First-principles data

| compound | symmetry | case | functional | remark | result | observed |
|---|---|---|---|---|---|---|
| Cd4SSeTe2 | Pm | +1.5% biaxial strain in the (001) plane | Stillinger-Weber (force field) | - | energy relative to the unstrained cell 3.862 meV/atom; mean in-plane stress, positive in tension 1.351 GPa | - |
| tetragonal Al2BiSe4 | P4/nnc, no. 126 | - | r2SCAN | - | calculated band gap 2.62 eV | - |
| LiAgF4 | P21/c | +1.5% uniaxial strain along [100] | PBE+D3(BJ) | doubtful | hole mass (harmonic mean over directions) 5.072 m_e | - |
| MnZnS2 | Cm | - | LAK | - | calculated band gap 2.53 eV | - |
| HfPtS4 | P2/m | - | PBEsol | doubtful: the k-points may have missed a band edge, or a crossing of bands | mean electron effective mass 0.39 electron masses | - |
| monoclinic GeSi2O6 | C2, no. 5 | +1.2% axial strain in the [001] direction | LDA | - | energy relative to the unstrained cell 0.607 meV/atom; uniaxial stress, positive in tension 1.295 GPa | - |
| monoclinic TaNb3V2C3 | Cm, no. 8 | +6.75% shear, axes [001] and [010] | PBE | - | calculated band gap 0.00 eV | - |
| FeTe | - | two-dimensional structure | MACE-MPA-0 (machine-learned potential) | without LO-TO splitting | highest zone-center phonon frequency 248 cm⁻¹ | - |
| cubic ScAg2In | Fm-3m, no. 225 | with the lattice vectors of ScAg2Al | WC | - | calculated band gap 0.00 eV | - |
| BaSr2Sn3O9 | P4/mmm | - | r2SCAN | doubtful: it includes the strain energy of another functional's geometry | formation energy -2.49 eV per atom | - |
| monoclinic Ga3AlN4 | Cm, no. 8 | - | PBE | - | volume 11.5 Å³ per atom | - |
| cubic GeSiO4 | F-43m, no. 216 | - | PBE | - | density 2.325 g/cm³; mean distance to the nearest neighbour 1.645 Å | - |
| orthorhombic AlC2N | Pmm2, no. 25 | - | PBEsol | - | density 3.310 g/cm³; mean distance to the nearest neighbour 1.659 Å; lattice constant a 2.693 Å; lattice constant b 2.797 Å; lattice constant c 4.329 Å; mean distance from the Al site to its 4 nearest neighbours 1.893 Å | - |
| monoclinic FeC2N2Te2 | C2/m, no. 12 | - | rev-vdW-DF2 | - | volume 18.3 Å³ per atom | - |
| orthorhombic MgSiN2 | - | - | LDA | - | hole mass (harmonic mean over directions) 1.332 m_e | - |
| Nd2ZnTiO6 | P4/mmm | at 15 GPa | MACE-MPA-0 (machine-learned potential) | - | volume 11.3 Å³ per atom | - |
| MoS2 | - | two-dimensional structure | Stillinger-Weber (force field) | without LO-TO splitting | highest zone-center phonon frequency 506 cm⁻¹ | - |
| InScGaAlS6 | R3 | - | PBEsol | - | formation energy -1.02 eV per atom | - |
| trigonal Cd2SSe | P3m1, no. 156 | - | LDA | - | volume 25.9 Å³ per atom | - |
| cubic NiPtCu6 | Fm-3m, no. 225 | - | r2SCAN | - | volume 11.9 Å³ per atom | - |
| tetragonal BaPtSi3 | I4mm, no. 107 | -1% axial strain in the [001] direction | PET-MAD-S 1.6 (machine-learned potential) | without LO-TO splitting | highest zone-center phonon frequency 343 cm⁻¹ | - |
| trigonal TaZr2SnSe3S5 | P3m1, no. 156 | - | PBE+D3(BJ) | - | density 5.583 g/cm³; mean distance to the nearest neighbour 2.588 Å; lattice constant a 3.536 Å; lattice constant c 24.15 Å; mean distance from the Zr site to its 6 nearest neighbours 2.597 Å | - |
| tetragonal Ti3VO8 | P-4m2, no. 115 | external pressure of 2.5 GPa | LAK | - | density of states within about 0.4 eV of the Fermi level 0.224 states/eV per atom; spin polarisation near the Fermi level 99.40 %; largest spin moment on one atom 1.046 μB | - |
| rhombohedral perovskite KNbO3 | - | external pressure of 2 GPa | PBEsol | - | lowest optical phonon at the zone centre (negative if imaginary) 178.6 cm⁻¹; mean electronic relative permittivity 5.666; long-wavelength refractive index (mean over directions) 2.380; birefringence (extraordinary less ordinary index) -0.074 | KNbO3 (Amm2) at ambient pressure: electronic permittivity 4.69, refractive index 2.2 (single crystal, at 633 nm), size of the birefringence 0.1478 (single crystal) |
| orthorhombic In4PAs2Sb | Pmm2, no. 25 | (001) plane strained biaxially by +1.2% | LDA | - | energy relative to the unstrained cell 1.914 meV/atom; mean in-plane stress, positive in tension 0.888 GPa | - |
| CsKTe | F-43m | - | r2SCAN+D4 | doubtful | hole mass (harmonic mean over directions) 2.203 m_e | - |
| trigonal Ga6Al2PAs7 | P3m1, no. 156 | - | MACE-MPA-0 (machine-learned potential) | - | bulk modulus 72 GPa | - |
| Pb2STe | P3m1 | - | PBE0 | - | calculated smallest direct gap 1.107 eV | - |
| rhombohedral Sn3GeTe4 | R3m, no. 160 | -3.6% axial strain in the [11-20] direction | PBEsol | - | energy relative to the unstrained cell 6.430 meV/atom; uniaxial stress, positive in tension -1.813 GPa | - |
| LaLuO3 | P3m1 | - | PBEsol | - | calculated band gap 3.98 eV | LaLuO3 (Pnma): optical gap 5.6 eV (at an unstated temperature, on a single crystal) |
| rhombohedral GaBi | R-3m, no. 166 | - | PBEsol | - | density of states within about 0.2 eV of the Fermi level 0.529 states/eV per atom | - |
| cubic LaGa6 | Pm-3m, no. 221 | - | WC | - | formation energy 0.31 eV per atom | - |